{"compound": "AgAu4Zn3 intermetallic", "space_group": "I4/mmm", "system": "197Au Mössbauer spectrum", "method": "r²SCAN", "nuclear quadrupole splitting of Au [mm/s]": 0.75, "main component Vzz of the EFG tensor at Au [×10²¹ V/m²]": 6.21, "EFG asymmetry parameter η at the Au site": 0.93}
{"compound": "Mg2AuGe", "space_group": "Pmmn", "method": "r²SCAN", "main component Vzz of the EFG tensor at Au [×10²¹ V/m²]": 0.84, "EFG asymmetry parameter η at the Au site": 0.07}
{"compound": "Co2Pd2Pt5", "space_group": "P-1", "method": "r²SCAN", "unsigned quadrupole coupling constant (QCC) of Pd [MHz]": 18.6, "highest nuclear quadrupole resonance frequency of palladium [MHz]": 5.39}
{"compound": "double perovskite Sr2AlTaO6", "space_group": "Fm-3m", "system": "at 600 K", "method": "r²SCAN", "percentage contribution of four-phonon processes to the scattering of heat-carrying phonons": 24, "coherences' conductivity κC as a percentage of total lattice thermal conductivity": 21}
{"compound": "FeRhPt", "space_group": "Cmcm", "method": "r²SCAN", "EFG asymmetry parameter η at the Fe site": 0.11, "EFG asymmetry parameter η at the Rh site": 0.90, "main component Vzz of the EFG tensor at Pt [×10²¹ V/m²]": 3.14, "EFG asymmetry parameter η at the Pt site": 0.28}
{"compound": "monolayer GaTe on Tl(0001)", "method": "r²SCAN+rVV10", "vacuum level with the sheet relative to that without it [eV]": 0.347}
{"compound": "51R-SiC", "space_group": "R3m", "system": "electrons", "method": "HSE06 with spin–orbit coupling", "Seebeck coefficient at 600 K and a carrier concentration of 1e+18 cm⁻³ [μV K⁻¹]": -612, "Seebeck coefficient at 600 K and a carrier concentration of 1e+19 cm⁻³ [μV K⁻¹]": -415, "Seebeck coefficient at 600 K and a carrier concentration of 1e+20 cm⁻³ [μV K⁻¹]": -223, "Seebeck coefficient at 600 K and a carrier concentration of 1e+21 cm⁻³ [μV K⁻¹]": -71}
{"compound": "K2B2S7", "space_group": "C2/c", "method": "r²SCAN", "effective mass of the electron polaron [m₀]": 2.4, "h⁺ polaron eff. mass [m₀]": 7.0}
{"compound": "barium yttrium gold telluride BaYAuTe3", "space_group": "P21/m", "method": "r²SCAN+rVV10", "main component Vzz of the EFG tensor at Au [×10²¹ V/m²]": 3.43, "EFG asymmetry parameter η at the Au site": 0.74, "unsigned quadrupole coupling constant (QCC) of Au [MHz]": 45.4, "highest nuclear quadrupole resonance frequency of gold [MHz]": 24.7}
{"compound": "TlCu6O8Cl", "space_group": "Fm-3m", "method": "r²SCAN", "Curie–Weiss temperature [K]": 75}
{"compound": "CsAuAsS3", "space_group": "C2/m", "method": "r²SCAN+rVV10", "main component Vzz of the EFG tensor at Au [×10²¹ V/m²]": -53.9, "EFG asymmetry parameter η at the Au site": 0.10}
{"compound": "strontium iron scandium oxide Sr2FeScO5", "space_group": "Cmc21", "method": "r²SCAN+U", "r.m.s. amplitude of vibration of scandium parallel to the a axis at 298 K [Å]": 0.068, "rms vibrational amplitude of Sc in the b direction at 298 K [Å]": 0.070, "√⟨u_c²⟩ of Sc at 298 K [Å]": 0.071, "r.m.s. amplitude of vibration of oxygen parallel to the a axis at 298 K [Å]": 0.078, "rms vibrational amplitude of O in the b direction at 298 K [Å]": 0.079, "√⟨u_c²⟩ of O at 298 K [Å]": 0.088}
{"compound": "copper nickel palladium selenide CuNiPdSe4", "space_group": "Imma", "method": "r²SCAN", "Curie transition temperature [K]": 235, "mean-field ordering temperature [K]": 308, "Curie–Weiss temperature [K]": 308}
{"compound": "yttrium monochloride", "space_group": "R-3m", "method": "HSE06", "theoretical min. direct gap [eV]": 1.24}
{"compound": "ZrOTe", "space_group": "P4/nmm", "method": "r²SCAN with spin–orbit coupling", "remark": "The undoped crystal's own electrons and holes change the coefficient by 10 μV/K or more up to 10¹⁸ per cm³ at 600 K and up to 10¹⁹ at 900 K, and the second set's often at heavier doping and lower temperature too. Those values hang on the gap, and on giving electrons and holes the same relaxation time. r2SCAN usually makes a gap too narrow. HSE06 gives these bands a gap of 1.04 eV", "intrinsic thermopower at room temperature with a scattering rate proportional to the density of states [μV K⁻¹]": 1013}
{"compound": "GeBi2Te4/Bi2Te2Se bilayer", "method": "HSE06 with a spin-orbit shift", "theoretical band gap Eg of Bi2Te2Se [eV]": 0.506, "theoretical band gap Eg of GeBi2Te4 [eV]": 0.532}
{"compound": "double perovskite Ca2CrMoO6", "method": "r²SCAN+U", "splitting between the top valence band and the next same-spin band [eV]": 0.69}
{"compound": "P63/mmc MoS2(0001) on Fm-3m PbS(111)", "method": "r²SCAN+rVV10 with HSE06 band edges", "remark": "this method missed its lab check", "band offset CBM(MoS2) − CBM(PbS) [eV]": -0.03}
{"compound": "Sr5IrAu intermetallic", "space_group": "C2/c", "system": "197Au Mössbauer spectrum", "method": "r²SCAN", "nuclear quadrupole splitting of Au [mm/s]": 0.82, "main component Vzz of the EFG tensor at Au [×10²¹ V/m²]": 7.25, "EFG asymmetry parameter η at the Au site": 0.61}
{"compound": "K2Ce(PO4)2", "space_group": "I41/amd", "system": "using the r²SCAN-relaxed structure", "method": "G0W0 from r²SCAN, plus r²SCAN's shift by spin-orbit coupling", "theoretical min. direct gap [eV]": 3.61, "expt.": "K2Ce(PO4)2 (P21/c): band gap 2.46 eV (optical absorption)"}
{"compound": "mercury beryllium telluride Hg2BeTe3", "space_group": "Cmc21", "system": "substitutional gadolinium on the mercury site, at the defect's most favorable μ limit", "method": "r²SCAN+rVV10 with HSE06 band edges", "formation energy for EF in the middle of the band gap [eV]": 1.44}
{"compound": "bismuth iridium oxide BiIrO4", "space_group": "C2/c", "method": "r²SCAN", "electronic density of states N(EF) with SO coupling [per eV per atom]": 0.31}
{"compound": "MnHC2O3", "space_group": "P21/c", "system": "at 300 kelvin", "method": "r²SCAN", "median mean free path of heat-carrying phonons [nm]": 16, "median relaxation time of heat-carrying phonons [ps]": 5.0}
{"compound": "stannite CuZn2GaSe4", "space_group": "I-42m", "method": "GW (G0W0 from r²SCAN)", "theoretical min. direct gap [eV]": 1.94, "theoretical Eg (with SOC) [eV]": 1.90, "theoretical lowest direct energy gap with spin–orbit effects [eV]": 1.90}
{"compound": "scandium gold germanide ScAu2Ge", "space_group": "Cmcm", "system": "197Au Mössbauer spectrum", "method": "r²SCAN", "nuclear quadrupole splitting of Au [mm/s]": 1.11, "main component Vzz of the EFG tensor at Au [×10²¹ V/m²]": 9.62, "EFG asymmetry parameter η at the Au site": 0.75}
{"compound": "Sc6Pt2C", "space_group": "P21/c", "method": "r²SCAN", "main component Vzz of the EFG tensor at Pt [×10²¹ V/m²]": 12.3, "EFG asymmetry parameter η at the Pt site": 0.86}
{"compound": "2H-tungsten disulfide", "system": "substitutional phosphorus on the tungsten site", "method": "HSE06", "remark": "further charges may be stable", "zero-phonon line for electron capture in charge state 0 [eV]": 1.27, "Franck-Condon shift dFC for capture of an electron by a center of charge 0 [eV]": 0.04, "emission peak energy for radiative electron capture in charge state 0 [eV]": 1.23, "full width at half maximum of the emission band at room temperature for electron capture at charge 0 [eV]": 0.11}
{"compound": "TiIrPdZn intermetallic", "space_group": "I-4m2", "system": "193Ir Mössbauer spectrum", "method": "r²SCAN", "nuclear quadrupole splitting of Ir [mm/s]": 0.96, "main component Vzz of the EFG tensor at Ir [×10²¹ V/m²]": 6.26, "EFG asymmetry parameter η at the Ir site": 0.00}
{"compound": "VCr2Pd9", "space_group": "P4/mmm", "method": "r²SCAN with spin–orbit coupling", "orbital magnetic moment of chromium with spins along c [μB]": 0.011, "orbital moment per V atom (M ∥ a) [μB]": 0.004, "orbital moment per Cr atom (M ∥ a) [μB]": 0.010}
{"compound": "manganese chromium vanadium selenide Mn2CrVSe6", "space_group": "R3", "method": "r²SCAN", "rms atomic displacement of manganese per Cartesian direction at 0 K [Å]": 0.046, "rms atomic displacement of chromium per Cartesian direction at 0 K [Å]": 0.044, "rms atomic displacement of vanadium per Cartesian direction at 0 K [Å]": 0.046, "rms atomic displacement of selenium per Cartesian direction at 0 K [Å]": 0.043}
{"compound": "magnesium ruthenium platinum germanide Mg4RuPtGe2", "space_group": "P-6m2", "method": "r²SCAN", "main component Vzz of the EFG tensor at Pt [×10²¹ V/m²]": 7.69, "EFG asymmetry parameter η at the Pt site": 0.00}
{"compound": "Pb2Bi2Se5", "space_group": "P-3m1", "system": "holes", "method": "HSE06 with spin–orbit coupling", "maximum PF/τ at 600 K [×10¹⁰ W/(m K² s)]": 60, "maximum PF/τ at 900 K [×10¹⁰ W/(m K² s)]": 80}